DFT results

GGA-PBE predicts that antiperovskite MgCCo3 [Pm-3m] has a cell volume per atom of 10.7 Å³ per atom.

r²SCAN predicts that ordered CoGe0.25Si0.75 [R3] (16 GPa) has a cell volume per atom of 10.3 Å³ per atom.

GGA-PBE gives PbPdHf [Cmcm] (10 GPa) a cell volume per atom of 18.9 Å³ per atom.

MACE-MPA-0+D3(BJ) (machine-learned potential) gives AlNaAsI [Fmmm] a cell volume per atom of 25.8 Å³ per atom.

MACE-MPA-0 (machine-learned potential) gives SbGa2AlP4 [P-4m2] a cell volume per atom of 22.7 Å³ per atom.

rev-vdW-DF2 gives VMoP2I2 [P-6m2] (0.5 GPa) a cell volume per atom of 23.5 Å³ per atom.

GGA-PBEsol predicts that CrMnP2 [P-6m2] (3 GPa) has a cell volume per atom of 11.7 Å³ per atom.

r²SCAN predicts that SnGe2SiO8 [Imm2] (4 GPa) has a cell volume per atom of 9.5 Å³ per atom.

PET-OMAD-S (machine-learned potential) gives Ge3Si3N8 [R3] (-0.75% uniaxial strain along [0001]) a cell volume per atom of 10.4 Å³ per atom.

DFT-LDA predicts that RuCoGeSi [P4mm] has a cell volume per atom of 12.5 Å³ per atom.

PET-OMAD-S+D3(BJ) (machine-learned potential) predicts that cubic perovskite strontium hafnium oxide has a cell volume per atom of 13.5 Å³ per atom.

PET-OMAD-S+D3(BJ) (machine-learned potential) gives GaIn2P3 [Imm2] a cell volume per atom of 22.9 Å³ per atom.

GGA-PBE gives TiHfSr2O6 [P4/mmm] (P4/mmm-type order, 33% pairs of dissimilar atoms) a cell volume per atom of 13.3 Å³ per atom.

r²SCAN gives NaCl-type zirconium monoarsenide a cell volume per atom of 20.4 Å³ per atom. When ZrAs (P63/mmc) is measured, the volume is 20.16 Å³/atom (diffraction).

PET-MAD-S 1.6 (machine-learned potential) predicts that Pt2GeSi [Pmc21] (+1.6% uniaxial strain along [100]) has a cell volume per atom of 15.9 Å³ per atom.

GGA-PBE gives SnIr2Mn2Si [Pmn2_1] (-2% equibiaxial strain in (001)) a cell volume per atom of 15.5 Å³ per atom.